Simulation summary

Within r2SCAN, Reuss's bound at 300 K, Ta5Ru (space group #12) is found to have a r2SCAN Reuss-averaged bulk modulus at 300 K of 221.5 GPa. Within r2SCAN, Reuss's bound at 300 K, GaTi3N2 (space group #194) is found to have a r2SCAN Reuss-averaged bulk modulus at 300 K of 187.4 GPa. Sc3MgRu2 (space group #123) was studied in r2SCAN, Reuss's bound at 300 K, where its r2SCAN Reuss-averaged bulk modulus at 300 K equals 75.7 GPa. Within r2SCAN, Reuss's bound at 300 K, NaBiTi2O6 (space group #146) is found to have a r2SCAN Reuss-averaged bulk modulus at 300 K of 108.3 GPa. X1-La2SiO5 was studied in r2SCAN, Reuss's bound at 300 K, where its r2SCAN Reuss-averaged bulk modulus at 300 K equals 81.2 GPa. In the lab, Zn2SnO4 (inverse cubic spinel, Fd-3m) shows a bulk modulus of 150 GPa (300 K, high-pressure synchrotron powder XRD). Within r2SCAN, Reuss's bound at 300 K, Zn2SnO4 (space group P4122) is found to have a r2SCAN Reuss-averaged bulk modulus at 300 K of 158.0 GPa. Ti4SiN3 (space group P63/mmc) was studied in r2SCAN, Reuss's bound at 300 K, where its r2SCAN Reuss-averaged bulk modulus at 300 K equals 221.7 GPa. Ta7Cr (space group #166) was studied in r2SCAN, Reuss's bound at 300 K, where its r2SCAN Reuss-averaged bulk modulus at 300 K equals 180.6 GPa. Hf2GeSb3 (space group #115) was studied in r2SCAN, Reuss's bound at 300 K, where its r2SCAN Reuss-averaged bulk modulus at 300 K equals 95.3 GPa. Within r2SCAN+rVV10, Reuss's bound at 300 K, CdBeSe2 (space group #33) is found to have a r2SCAN Reuss-averaged bulk modulus at 300 K of 63.6 GPa. Within r2SCAN, Reuss's bound at 300 K, Nb3C (space group #59) is found to have a r2SCAN Reuss-averaged bulk modulus at 300 K of 199.4 GPa. Heusler Ru2MnSi (space group #225) was studied in r2SCAN, Reuss's bound at 300 K, where its r2SCAN Reuss-averaged bulk modulus at 300 K equals 247.8 GPa.